Simulation summary

WRe3B8 (space group Cm, monoclinic) by SCAN → electronic density of states near the Fermi level (within about 0.4 eV) 0.240 states/eV per atom
ScInGa2O6 (space group R3, rhombohedral) by DFT (PBEsol) → calculated band gap 2.8 eV
Ti3Nb(100) surface (space group I4/mmm, tetragonal), 5.9 Å thick film by PET-OMAD-S (machine-learned potential) → surface energy 1.8 J m-2
Sn2PbSi2Ge5 (space group C2, monoclinic) by DFT (PBEsol) → average bond length from Si to its 4 closest atoms 2.416 Å, average bond length from Pb to its 4 closest atoms 2.708 Å
zinc-blende beryllium telluride(110) surface, 9.9 Å thick film by DFT (LDA) → ionization potential 5.5 eV
BiSb3Se4Te2, sheet by DFT (PBEsol) → unit cell dimension a 4.104 Å, length of lattice vector b 7.122 Å, height difference Δz between the highest and lowest atoms 7.179 Å
GeSiO4(100) surface (space group Pmn2_1, orthorhombic), 7.0 Å thick film by PBE+D3(BJ) → ionization potential 6.9 eV
W3GeSi5 (space group Cm), (010) surface, 6.8 Å film by PET-MAD-S 1.6 (machine-learned potential) → surface energy 2.1 J m-2
B1 zirconium nitride by WC → electronic density of states near the Fermi level (within about 0.2 eV) 0.325 states/eV per atom, mean magnitude of the group velocity on the Fermi surface 10.39 10⁵ m/s
CdZn3O4(010) surface (space group Cm, monoclinic), 5.0 Å thick film by DFT (PBEsol) → calculated min. direct gap 1.303 eV [experimental value: CdZn3O4 (alloy, P63mc): band gap = 2.46 eV (film, near-band-edge luminescence)]
PbSbAsO6(11-20) surface (space group P312, trigonal), 10.4 Å thick film by DFT (r2SCAN) → ionization potential 7.5 eV
rock-salt sodium fluoride (space group Fm-3m, cubic) by DFT (PBEsol) → shear modulus (VRH average) 32.26 GPa, modulus of elasticity (Hill average) 79.66 GPa, second-order elastic constant C11 105.9 GPa, second-order elastic constant C12 22.09 GPa, second-order elastic constant C44 27.06 GPa, VRH Poisson's ratio 0.235 [experimental value: shear modulus = 31 GPa (cubic, polycrystal, 293 K), Young's modulus = 77 GPa (cubic, polycrystal, 293 K), C11 = 97.1 GPa (single crystal), C12 = 22.9 GPa (4.2 K), C44 = 28.1 GPa (cubic, single crystal, 298 K), Poisson's ratio = 0.236 (NaCl structure, polycrystal, 298 K, Voigt-Reuss-Hill average of single-crystal constants, from single-crystal elastic constants)]
CaCd3 (space group Pm-3m, cubic), neutral Cd_i, 32-atom supercell by DFT (PBE) → electronic density of states near the Fermi level (within about 0.4 eV) 0.491 states/eV per atom
HgCd2S2Se(11-20) surface (space group P3m1, trigonal), 6.3 Å thick film by PBE+D4 → CBM depth below vacuum 4.2 eV
AgCuAs2Te2 (space group Pmn21), (100) surface, 4.4 Å film by DFT (PBE) → CBM depth below vacuum 4.7 eV
HfO2 (space group P42/nmc), (100) surface, 9.0 Å film by DFT (PBE) → mean NN distance 2.056 Å, film thickness t from the outermost nuclear positions 7.332 Å, smallest interatomic separation 2.002 Å
Cd5S2SeTe2 (space group Cm, monoclinic), neutral S_i, supercell size: 30 atoms, reference: pure elements by LAK (remark: doubtful: it includes the strain energy of another functional's geometry) → formation enthalpy 1.3 eV
Li6AsPO8 (space group Pm, monoclinic) by LAK → calculated band gap 5.3 eV
ε-indium monoselenide (space group P-6m2, hexagonal), nanosheet, 3-layer by HSEsol → ionization potential 6.0 eV
Ta5NbC6(010) surface (space group C2/m, monoclinic), 4.8 Å thick film by DFT (PBE) → workfunction 4.2 eV
TeSe5(100) surface (space group C2, monoclinic), 21.0 Å thick film by DFT (PBEsol) → CBM depth below vacuum 5.0 eV
Ge3Si (space group P3m1), P substituting for Si (site 2 of 2), 12.5% P by DFT (PBEsol) (remark: doubtful) → cell spin magnetic moment 0.245 μB, maximum local spin moment 0.017 μB
Sn3Ge (space group P3m1, trigonal) by PET-OMat-S (machine-learned potential) → mean atomic volume 33 Å³/atom
Li8SeS3 (space group Pm-3m, cubic) by DFT (PBE) → bulk elastic modulus 39 GPa
LaY3Al4O12 (space group Im-3m, cubic) by MACE-MPA-0+D3(BJ) (machine-learned potential) (remark: doubtful: the cell and its end members may not have kept one structure) → alloy formation enthalpy from the Pm-3m parent compounds LaAlO3 and YAlO3 2.773 meV atom⁻¹
TiPtSi2 (space group Pmn2_1, orthorhombic) by DFT (PBEsol) → mean atomic volume 14 Å³/atom
PdNiGeSi(010) surface (space group Pmn2_1, orthorhombic), 11.4 Å thick film by DFT (PBE) → surface energy 1.3 J m-2
magnesium oxide(110) surface (space group F-43m, cubic), 21.2 Å thick film by MACE-MPA-0 (machine-learned potential) → surface energy 1.4 J m-2 [experimental value: MgO (Fm-3m): mean surface energy = 1.2 J/m² (approximate)]
CuCrAsBr (space group R3m, rhombohedral) by DFT (PBE) → total magnetic moment per atom 0.8 μB per atom
Al2PAs (space group Pm), Te substituting for As (site 2 of 3), 1 in 6 by SevenNet-0 (machine-learned potential) → energy of substitution 0.4 eV
TaMoS4 (space group P-6m2, hexagonal), I_S (next to 3 Mo), 1/36 substitution by DFT (LDA) (remark: doubtful: it includes the strain energy of another functional's geometry) → energy of substitution 0.7 eV
NaAlSSe(11-20) surface (space group R3m, rhombohedral), 12.6 Å thick film by DFT (LDA) → CBM depth below vacuum 3.2 eV